| Crystal | Symmetry | Case | Functional | Remark | Result | experiment |
|---|---|---|---|---|---|---|
| perovskite SrTiO₃ with 1 Sr replaced by La and 1 O by N in a supercell of 8 formula units | - | lowest-energy config. found, stress = 0, SG P1, pseudocubic a ≤ b ≤ c | r2SCAN+rVV10 | not checked against measurements | lattice parameter along the a axis 3.888 Å; cell length b 3.890 Å; lattice constant c 3.927 Å; cell volume per formula unit 59.39 Å^3; mean bridging-anion bond angle between neighbouring octahedra 170.3 deg; maximum lattice angle deviation from 90° 0.1 deg | - |
| Pca2₁ ZrO₂ | - | (101) layer biaxially strained by +1% | DFT (r2SCAN) | not checked against measurements | cell parameter a 5.291 Å; b-axis length 5.123 Å; c 5.100 Å | - |
| layered hexagonal (held flat) AlN with Lu on 33.3% of the cation sites | - | clamped to the wurtzite phase's (0001) plane at +1% biaxial strain, one quasi-random Al32Lu16N48 cell | DFT (LDA) | not checked against measurements | cell parameter a 3.323 Å; c 4.553 Å | - |
| ZrO₂:(Sc,Ta) in the polar Pca2₁ phase, on 3.12% and 3.12% of cation sites respectively | - | zero external stress, random alloy modelled by one Zr₃₀ScTaO₆₄ SQS | DFT (LDA) | not checked against measurements | cell parameter a 5.207 Å; b-axis length 5.008 Å; c 5.024 Å | - |
| rock salt ZnO with Be on 16.7% of the cation sites | - | stress-free, one quasi-random Zn40Be8O48 cell | DFT (PBEsol) | not checked against measurements | cell parameter a 4.252 Å | - |
| anatase TiO2 with 1 N for O and 1 interstitial H in 8 formula units | - | lowest arrangement found, stress-free, space group Cm, the ideal anatase cell's axes a ≤ b | DFT (LDA) | not checked against measurements | lattice parameter along the a axis 3.732 Å; cell length b 3.756 Å; lattice constant c 9.489 Å; cell volume per formula unit 33.25 Å^3; maximum lattice angle deviation from 90° 0.5 deg | - |
| w-Al₀.₆₇Sc₀.₃₃N:Ga with Ga at 25% of cation sites | - | zero external stress, random alloy modelled by one Al₂₀Sc₁₆Ga₁₂N₄₈ SQS | DFT (LDA) | - | cell parameter a 3.251 Å; c 5.018 Å | - |
| tetragonal BaRh₂P₂ | I4/mmm | - | DFT (r2SCAN) | - | unit-cell edge length a 3.943 Å; lattice constant c 12.768 Å | a = 3.931, c = 12.574 Å (ThCr2Si2-type tetragonal, single crystal, single-crystal X-ray diffraction) |
| ZrO₂:(Y,Mo) in the polar Pca2₁ phase, on 12.5% and 6.25% of cation sites respectively | - | zero external stress, random alloy modelled by one Zr₂₆Y₄Mo₂O₆₄ SQS | r2SCAN+rVV10 | not checked against measurements | cell parameter a 5.307 Å; b-axis length 5.093 Å; c 5.110 Å | - |
| rock-salt Al₀.₈₃Sc₀.₁₇N doped with 2.08 at.% La (cation basis) | - | zero external stress, random alloy modelled by one Al₃₉Sc₈LaN₄₈ SQS | r2SCAN+rVV10 | not checked against measurements | cell parameter a 4.168 Å | - |
| polar o-Hf₀.₅Zr₀.₅O₂ with 3.12% of the cations replaced by Sr and 1.56% of the O sites left vacant as compensation | - | (001) film, equibiaxial strain -1%, one SQS realization, cell contents Zr₁₆Hf₁₅SrO₆₃ | DFT (PBEsol) | not checked against measurements | cell parameter a 5.200 Å; b-axis length 4.990 Å; c 5.115 Å | - |
| perovskite-type SrTiO₃ in which hafnium replaces 1 of the titanium atoms in 4 formula units | - | biaxially strained (001) film, ε = +1%, space group P1, pseudo-cubic frame with a ≤ b | DFT (PBEsol) | not checked against measurements; for one orientation of the dopants | lattice parameter along the a axis 3.981 Å; cell length b 3.981 Å; lattice constant c 3.924 Å; cell volume per formula unit 62.20 Å^3; mean bridging-anion bond angle between neighbouring octahedra 165.1 deg; maximum lattice angle deviation from 90° 0.1 deg | - |
| polar o-ZrO₂ with 6.25% of the cations replaced by Ga and 1.56% of the O sites left vacant as compensation | - | (001) film, equibiaxial strain +2%, one SQS realization, cell contents Zr₃₀Ga₂O₆₃ | DFT (LDA) | not checked against measurements | cell parameter a 5.301 Å; b-axis length 5.107 Å; c 4.965 Å | - |
| polar o-ZrO₂ with 18.8% of the cations replaced by Gd and 4.69% of the O sites left vacant as compensation | - | zero external stress, random alloy modelled by one Zr₂₆Gd₆O₆₁ SQS | r2SCAN+rVV10 | not checked against measurements; the polar phase is strongly distorted; a more distorted form of the stress-free polar phase is lower | cell parameter a 5.253 Å; b-axis length 5.145 Å; c 5.175 Å | - |
| wurtzite AlN with B on 16.7% of the cation sites and Gd on 16.7% of the cation sites | - | stress-free, one quasi-random Al32B8Gd8N48 cell | r2SCAN+rVV10 | not checked against measurements | cell parameter a 3.226 Å; c 4.894 Å | - |
| cubic zinc-blende AlN with 12.5% of the cations substituted by Zn and 12.5% by Hf | - | zero external stress, random alloy modelled by one Al₃₆Zn₆Hf₆N₄₈ SQS | r2SCAN+rVV10 | not checked against measurements | cell parameter a 4.462 Å | - |
| zinc blende ZnO with Mg on 75% of the cation sites | - | stress-free, one quasi-random Mg36Zn12O48 cell | DFT (LDA) | not checked against measurements | cell parameter a 4.510 Å | - |
| w-Al₀.₇₅Sc₀.₂₅N:La with La at 16.7% of cation sites | - | (0001) film, equibiaxial strain +1%, one SQS realization, cell contents Al₂₈Sc₁₂La₈N₄₈ | DFT (LDA) | not checked against measurements | cell parameter a 3.373 Å; c 5.071 Å | - |
| In-doped layered hexagonal AlN (8.33% of cation sites, layers held flat) | - | epitaxially strained to the (0001) plane of the wurtzite phase at -3% biaxial strain, single Al₄₄In₄N₄₈ SQS | DFT (LDA) | not checked against measurements | cell parameter a 3.028 Å; c 4.742 Å | - |
| polar orthorhombic (Pca21) Hf0.5Zr0.5O2 with Sb on 6.25% of the cation sites and compensating vacancies on 1.56% of the O sites | - | stress-free, one quasi-random Hf15Zr15Sb2O63 cell | DFT (LDA) | not checked against measurements | cell parameter a 5.222 Å; b-axis length 5.005 Å; c 5.032 Å | - |
| layered hexagonal (held flat) GaN with Ti on 12.5% of the cation sites and compensating vacancies on 4.17% of the cation sites | - | stress-free, one quasi-random Ga40Ti6N48 cell | DFT (LDA) | not checked against measurements | cell parameter a 3.299 Å; c 4.572 Å | - |
| layered hexagonal GaN co-doped with 16.7 cat% Mg and 16.7 cat% Si, held flat | - | zero external stress, random alloy modelled by one Ga₃₂Mg₈Si₈N₄₈ SQS | DFT (LDA) | not checked against measurements | cell parameter a 3.293 Å; c 4.470 Å | - |
| w-Al₀.₆₇Sc₀.₃₃N:Lu with Lu at 16.7% of cation sites | - | zero external stress, random alloy modelled by one Al₂₄Sc₁₆Lu₈N₄₈ SQS | DFT (LDA) | not checked against measurements | cell parameter a 3.386 Å; c 4.804 Å | - |
| rock-salt Zn₀.₆₇Mg₀.₃₃O with 2.08% Sn substitution and 2.08% compensating cation vacancies (both per cation site) | - | zero external stress, random alloy modelled by one Zn₃₀Mg₁₆SnO₄₈ SQS | r2SCAN+rVV10 | not checked against measurements | cell parameter a 4.242 Å | - |